Computed values

| crystal | symmetry | case | theory | result | experiment |
|---|---|---|---|---|---|
| SnSi3C2Ge2 | Cm | at 6 GPa | DFT (PBEsol) | mean density of states in a window of roughly ±0.2 eV centred on EF 0.219 states/eV per atom | - |
| D03 Mn3Ga | Fm-3m, No. 225 | at 4 GPa | DFT (PBEsol) | mean density of states in a window of roughly ±0.2 eV centred on EF 1.369 states/eV per atom; average Fermi velocity 1.586 10⁵ m/s; degree of spin polarisation around EF 34.14 %; largest atomic spin magnetic moment 1.123 μB; relative enthalpy ΔH vs. the P63/mmc polymorph -3.23 meV/atom | Mn3Ga (I4/mmm) at ambient pressure: ordered moment = 2 μB (powder, for Mn, neutron diffraction) |
| Fe2PtNi3 | P4/mmm, No. 123 | - | r2SCAN meta-GGA | mean density of states in a window of roughly ±0.2 eV centred on EF 0.932 states/eV per atom; degree of spin polarisation around EF -62.58 %; largest atomic spin magnetic moment 2.948 μB | - |
| Hf2VNiSi4 | Pmm2, No. 25 | - | r2SCAN meta-GGA | mean density of states in a window of roughly ±0.2 eV centred on EF 0.469 states/eV per atom | - |
| CuAl | Cmcm, No. 63 | - | DFT-LDA | mean density of states in a window of roughly ±0.2 eV centred on EF 0.253 states/eV per atom; average Fermi velocity 10.66 10⁵ m/s | - |
| ZrNiPdSi2 | I-4m2, No. 119 | - | HSE06 hybrid DFT | mean density of states in a window of roughly ±0.2 eV centred on EF 0.390 states/eV per atom; shear modulus (VRH average) 73.33 GPa; Young's modulus (Voigt–Reuss–Hill average) 193.4 GPa; elastic stiffness coefficient c11 239.7 GPa; elastic stiffness coefficient c12 124.1 GPa; elastic stiffness coefficient c13 149.9 GPa | - |
| η-AuSn4 | Ccce, No. 68 | [001]–[100] shear strain: +3.6% | vdW-DF3-opt2 | mean density of states in a window of roughly ±0.2 eV centred on EF 0.453 states/eV per atom | - |
| Mn2N | P42/mnm | - | PBEsol+SOC | mean density of states in a window of roughly ±0.2 eV centred on EF 0.881 states/eV per atom; largest atomic spin magnetic moment 2.269 μB; largest magnitude of the atomic orbital moment μL 0.020 μB | Mn2N (orthorhombic, Pbcn): ordered moment = 1.6 μB (for Mn, 120 K) |